According to PBE, B2 CoAl (space group Pm-3m) has a cell volume per atom of 11.6 A^3/atom. At the LDA level, trigonal CdZn2S3 (space group P3m1, No. 156) shows a cell volume per atom of 20.4 A^3/atom. According to MACE-MPA-0+D3(BJ) (machine-learned potential), TaSbO5 (space group Pmmm) has a cell volume per atom of 14.1 A^3/atom. According to PBEsol, Ba2PbTiO6 (space group Fm-3m) has a cell volume per atom of 14.0 A^3/atom. According to PBEsol, cubic Mg3VO4 (space group Pm-3m, No. 221) has a cell volume per atom of 9.4 A^3/atom. According to PBE, tetragonal SrPbTi2O6 (space group P4/mmm, No. 123) (+1% (001) biaxial strain) has a cell volume per atom of 12.5 A^3/atom. At the PBEsol level, trigonal YLuAl2O6 (space group P-3m1, No. 164) (+1.2% [0001] uniaxial strain) shows a cell volume per atom of 11.5 A^3/atom. At the TPSS level, zinc blende vanadium nitride shows a cell volume per atom of 11.0 A^3/atom. In the lab, VN (Fm-3m) shows a volume of 8.79 Å³/atom (diffraction). According to PBEsol, Ti5Si3 (space group P63/mcm) has a cell volume per atom of 15.1 A^3/atom. Experimentally, it has a volume of 15.57 Å³/atom (diffraction). According to PET-OMat-S (machine-learned potential), orthorhombic NaNiVO4 (space group Cmcm, No. 63) has a cell volume per atom of 12.1 A^3/atom. At the SevenNet-l3i5 (machine-learned potential) level, tetragonal ordered AlAs0.5Sb0.5 (space group P-4m2, No. 115) (-2% [100] uniaxial strain) shows a cell volume per atom of 27.0 A^3/atom. At the PET-OMat-S (machine-learned potential) level, tetragonal MnCoNi6 (space group P4/mmm, No. 123) shows a cell volume per atom of 11.1 A^3/atom. According to PET-OMat-S (machine-learned potential), orthorhombic HfSnO4 (space group Cmmm, No. 65) has a cell volume per atom of 12.7 A^3/atom. At the SevenNet-l3i5 (machine-learned potential) level, WMoO6 (space group P4/mmm) (at 5 GPa) shows a cell volume per atom of 14.0 A^3/atom. At the PBE level, trigonal NbW3CrN5 (space group P3m1, No. 156) shows a cell volume per atom of 10.1 A^3/atom. According to PBEsol, monoclinic Hf3NbO8 (space group P2/m, No. 10) has a cell volume per atom of 12.2 A^3/atom. According to PBEsol, rutile vanadium dioxide (+1% (001) biaxial strain) (remark: doubtful) has a cell volume per atom of 9.7 A^3/atom. Measurements on unstrained VO2 (P42/mnm) find a volume of 9.77 Å³/atom (diffraction). At the SevenNet-0 (machine-learned potential) level, β-Si3N4 (space group P63/m) (+1% uniaxial strain along [0001]) shows a cell volume per atom of 10.7 A^3/atom. As measured, unstrained Si3N4 (P63/m) has a volume of 10.42 Å³/atom (diffraction). At the optB88-vdW level, cubic tantalum (Ta) (space group Pm-3n, No. 223) shows a cell volume per atom of 18.6 A^3/atom. Experimentally, Ta (P-421m) has a volume of 18.41 Å³/atom (diffraction). According to LAK, rock-salt TiN (space group Fm-3m) has a cell volume per atom of 9.8 A^3/atom. Experiment gives it a volume of 9.49 Å³/atom (diffraction). At the SevenNet-0 (machine-learned potential) level, B1 lead sulfide (at 2 GPa) shows a cell volume per atom of 26.1 A^3/atom. In the lab, PbS (Fm-3m) at ambient pressure shows a volume of 25.98 Å³/atom (200 K, diffraction). According to PBE, La2YTi3O9 (space group P-3m1) (at 4 GPa) has a cell volume per atom of 11.9 A^3/atom. According to PBEsol, TaC (space group P63/mmc) (at 10 GPa) has a cell volume per atom of 11.2 A^3/atom. In the lab, TaC (Fm-3m) at ambient pressure shows a volume of 11.04 Å³/atom (diffraction). At the PBE level, rhombohedral Ag3Cu3Al2 (space group R-3m, No. 166) shows a cell volume per atom of 15.0 A^3/atom.